DFT results

formula; symmetry; case; lab value; theory; remark; result
LaAuGaAl2; Imm2; (100) surface, 6.5 Å film; -; r2SCAN; doubtful; DOS near E_F (about ±0.2 eV) 0.440 states/eV per atom
rhombohedral Ni2Pt2Fe; No. 160; (11-20)-oriented surface, 9.3-Å-thick slab; -; optB88-vdW; -; "DOS near E_F (about ±0.2 eV) 1.333 states/eV per atom; degree of spin polarisation around E_F -64.28 %; maximum site-projected spin moment 3.117 μB"
Ta2NbSi2; P4/mbm; (100) surface, 10.0 Å film; -; PBEsol; -; DOS near E_F (about ±0.2 eV) 0.634 states/eV per atom
Mg3Sc3Pd2Au; -; (10-10) film, about 12 Å thick (on the ordered crystal's own axes); -; optB86b-vdW; -; DOS near E_F (about ±0.2 eV) 0.889 states/eV per atom
monoclinic ScGeTe3; No. 11; sheet, layer count 1; -; r2SCAN; -; DOS near E_F (about ±0.2 eV) 0.349 states/eV per atom
Y2Cu6Al; P-3m1; -; -; SOGGA; -; DOS near E_F (about ±0.2 eV) 0.501 states/eV per atom
tetragonal ZnRh5Mo4; No. 123; -; -; WC; -; DOS near E_F (about ±0.2 eV) 0.564 states/eV per atom
orthorhombic BiInCuCo; No. 26; -; -; vdW-DF2; -; DOS near E_F (about ±0.2 eV) 0.719 states/eV per atom
Au2Al; Pnma; (001) surface, 4.4 Å film; -; r2SCAN; doubtful; DOS near E_F (about ±0.2 eV) 0.497 states/eV per atom
hexagonal RuLa; No. 194; (11-20)-oriented surface, 9.7-Å-thick slab; -; HISS; doubtful; DOS near E_F (about ±0.2 eV) 0.465 states/eV per atom
tetragonal SnIn4Mg4; No. 139; (001)-oriented surface, 8.8-Å-thick slab; -; PBEsol+D3(BJ); -; DOS near E_F (about ±0.2 eV) 0.479 states/eV per atom
trigonal Ni3CoFe2; No. 164; -; -; r2SCAN-L; -; "DOS near E_F (about ±0.2 eV) 0.916 states/eV per atom; degree of spin polarisation around E_F -67.89 %; maximum site-projected spin moment 2.563 μB"
BaInGe; P3m1; (11-20) surface, 9.1 Å film; -; PBEsol; -; DOS near E_F (about ±0.2 eV) 0.689 states/eV per atom
orthorhombic PdMn2Sc3Ge3; No. 38; (010)-oriented surface, 22.5-Å-thick slab; -; PBEsol; not the ground state; "DOS near E_F (about ±0.2 eV) 0.800 states/eV per atom; degree of spin polarisation around E_F -26.70 %; maximum site-projected spin moment 3.164 μB"
rhombohedral Al3Cu; No. 166; (11-20)-oriented surface, 5.6-Å-thick slab; -; HSE06; doubtful; DOS near E_F (about ±0.2 eV) 0.252 states/eV per atom
Ba3Zn2Ge4; C2/m; -; -; r2SCAN+rVV10; -; DOS near E_F (about ±0.2 eV) 0.235 states/eV per atom
Rh4Pt5; I4/mmm; -; -; r2SCAN+D3(BJ)-ATM; -; DOS near E_F (about ±0.2 eV) 1.740 states/eV per atom
RuB2 (ruthenium diboride); -; (110) film, ~7 Å thick, outermost B replaced by Al; -; vdW-DF-C09; -; DOS near E_F (about ±0.2 eV) 0.214 states/eV per atom
rhombohedral Cu2CaSi; No. 166; (10-10)-oriented surface, 5.9-Å-thick slab; -; LDA; -; DOS near E_F (about ±0.2 eV) 0.542 states/eV per atom
Zr2AgIn; P4/mmm; (110) surface, 8.8 Å film; -; PBEsol; doubtful; DOS near E_F (about ±0.2 eV) 1.127 states/eV per atom
monoclinic CaSr6Ba2; No. 12; (110)-oriented surface, 10.8-Å-thick slab; -; optPBE-vdW; -; DOS near E_F (about ±0.2 eV) 1.552 states/eV per atom
CaNbRh2; -; (110) film, about 9 Å thick (on the ordered crystal's own axes), with Sr for the outermost Ca; -; r2SCAN; -; DOS near E_F (about ±0.2 eV) 0.714 states/eV per atom
orthorhombic GaEr; No. 63; -; ordered moment 8.7 μB (for Er, 3 K, high-resolution neutron powder diffraction); PBEsol; -; "DOS near E_F (about ±0.2 eV) 3.943 states/eV per atom; average v_F 0.593 10⁵ m/s; degree of spin polarisation around E_F -82.93 %; maximum site-projected spin moment 2.558 μB"
AlOs; -; (110) film, ~11 Å thick, outermost Os replaced by Ir; -; HSE06; -; DOS near E_F (about ±0.2 eV) 0.470 states/eV per atom